{"formula": "cubic LaCrO3", "xc": "DFT (PBEsol)", "remark": "not the ground state", "magnetic moment [μB/atom]": 0.60}
{"formula": "cubic SrRuO3", "sg": "Pm-3m, #221", "case": "at 6 GPa", "xc": "PW91", "remark": "not the ground state", "magnetic moment [μB/atom]": 0.34, "experimental value": "SrRuO3 (orthorhombic distorted perovskite (GdFeO3 type), Pnma) at ambient pressure: saturation moment per atom = 0.28 μB (high-field magnetization)"}
{"formula": "V3MnP3", "sg": "C2/m, #12", "xc": "DFT (PBE)", "magnetic moment [μB/atom]": 0.00}
{"formula": "EuBi3", "sg": "P4/mmm", "case": "on the lattice of EuSn3", "xc": "optB88-vdW+U", "magnetic moment [μB/atom]": 0.00}
{"formula": "FeCoNi", "sg": "I4mm", "xc": "DFT (PBEsol)", "magnetic moment [μB/atom]": 1.60, "experimental value": "Fe0.3333Co0.3333Ni0.3333 (alloy, Fm-3m): saturation moment per atom = 1.7 μB (5 K, SQUID magnetometry)"}
{"formula": "Pt3Fe", "sg": "P4/mmm, #123", "case": "+3.6% biaxial strain in the (001) plane, other dimensions held", "xc": "DFT (PBE)", "magnetic moment [μB/atom]": 0.00, "experimental value": "unstrained Fe0.25Pt0.75 (alloy, Fm-3m): saturation moment per atom = 0.94 μB (4.2 K, magnetization)"}
{"formula": "K2Ni2Ge2O7", "sg": "P-31m", "xc": "PBE+U", "magnetic moment [μB/atom]": 0.00}
{"formula": "L12 Pd3Fe", "xc": "LAK", "magnetic moment [μB/atom]": 1.08, "experimental value": "saturation moment per atom = 1.1 μB (Cu3Au type, polycrystal, atomically ordered, extrapolated to 0 K, magnetisation)"}